Crystal	Symmetry	Method	Cell volume per atom [Å3/atom]	observed
LiTaO3	P21/c	r2SCAN	12.0	LiTaO3 (R3c): volume 10.56 Å³/atom (diffraction)